PET-OMat-S (machine-learned potential) predicts that ScN in Fm-3m has a V/N of 12 Å³ per atom. As measured, ScN (Fm-3m) has a volume of 10.94 Å³/atom (diffraction).
DFT-PBEsol gives TiPtSi2 in Pmn21 a V/N of 15 Å³ per atom.
DFT-PBEsol predicts that MgCdZn2O4 in Pm (superlattice, 1/1 stacking) has a V/N of 13 Å³ per atom.
PET-OMAD-S (machine-learned potential) predicts that RbCuS2 in Cmcm has a V/N of 31 Å³ per atom.